Calculated properties

Al₄YMg (P3̄m1), (101̄0) surface plane, 4.8 Å thick layer by DFT (PBEsol) → surface energy 1.10 J/m2
Au3Ga2Al (Pmmn), (001) surface, 15.7 Å film by r2SCAN+SOC (remark: doubtful: it includes the strain energy of another functional's geometry) → surface energy 0.80 J/m2
Ti2Ni2AlBi (I-42d) by r2SCAN meta-GGA → volume 16.9 Å³/atom
SnGeBi₄Se₈ (Cm), 2D slab, 2-layer by HSEsol (remark: doubtful: the k-mesh, or the interpolation on it, may be too coarse) → work function 6.06 eV
Cu₇Ni₅ (C2/m), Ni-site Pt (next to 10 Cu and 2 Ni), substituted fraction x = 1/15 by r2SCAN meta-GGA → lattice constant a 10.67 Å, lattice constant b 3.535 Å, lattice constant c 7.942 Å, mean distance from the doped site to its 12 nearest neighbours 2.557 Å, change in volume per atom 1.848 %
Pt₅Se₇Te₃ (Cm), 2D slab, 2-layer by r2SCAN+D3(BJ) → cleavage energy 0.54 J/m2
AuPt (P6₃/mmc), (101̄0) surface plane, 9.7 Å thick layer by HISS (remark: doubtful) → density of states within about 0.4 eV of the Fermi level 0.434 states/eV per atom
Ba2In7Al (P-4m2), neutral In vacancy (site 3 of 5), 30-atom cell by DFT (PBEsol) → density of states within about 0.4 eV of the Fermi level 0.371 states/eV per atom
BaSr2Au3In9 (Fmm2) by DFT (PBEsol) → calculated band gap 0.00 eV
GaNbO4 (P2/c) by DFT (PBEsol) → volume 10.6 Å³/atom; vs measured: GaNbO4 (C2): volume 12.59 Å³/atom (diffraction)
Li₆NCl₃ (P3̄m1), (112̄0) surface plane, 3.6 Å thick layer by DFT-LDA → electron affinity 2.27 eV
VCoO₄ (Cmcm), (110) surface plane, 13.5 Å thick layer by MS-PBEl (remark: doubtful) → ionization energy 5.04 eV
Al₂Ga₂Ca (P4/nmm), (100) surface plane, 6.4 Å thick layer by HSE06 hybrid DFT (remark: doubtful: it includes the strain energy of another functional's geometry) → surface energy 0.84 J/m2
CoMnBaP₂ (I4̄m2) by DFT-LDA → calculated band gap 0.00 eV
MoWS₃Se (C2/m), 2D slab, layer count 1 by SCAN+rVV10 → calculated smallest direct gap 1.729 eV
InAuPdY (F4̄3m), (110) surface plane, 7.2 Å thick layer by r2SCAN meta-GGA → surface energy 1.01 J/m2
AlIrMo (Imma) by PET-OMat-S (machine-learned potential) → formation energy -0.39 eV/atom
NbSn2Se6 (C2/m) by DFT-LDA (remark: doubtful: it includes the strain energy of another functional's geometry) → formation energy -0.45 eV/atom
spinel VMg₂O₄ by MACE-MPA-0 (machine-learned potential) → shear modulus (Hill average) 74.23 GPa, Young's modulus (Hill average) 192.1 GPa, elastic constant C11 232.7 GPa, elastic constant C12 117.0 GPa, elastic constant C44 87.71 GPa, Poisson's ratio (Hill average) 0.294
Na3Ba3PBi2 (P-62m), (10-10) surface, 14.5 Å film by DFT (PBEsol) → electron affinity 2.63 eV
Ni₃RhSe₈ (P3̄m1), 2D slab, layer count 1 by r2SCAN+rVV10 → cleavage energy 0.61 J/m2
MoCo3Si5 (I-4m2), neutral Mo-on-Si antisite (site 3 of 3), 36-atom cell by DFT-LDA → density of states within about 0.4 eV of the Fermi level 0.318 states/eV per atom
AlPd₆Hf (P4/mmm), Hf-site Zr, substituted fraction x = 1/4 by r2SCAN meta-GGA → lattice constant a 3.948 Å, lattice constant c 7.795 Å, mean distance from the doped site to its 12 nearest neighbours 2.810 Å, change in volume per atom 0.169 %
ZrCoGe (Pnma), (010) surface, 5.8 Å film by r2SCAN meta-GGA → calculated band gap 0.00 eV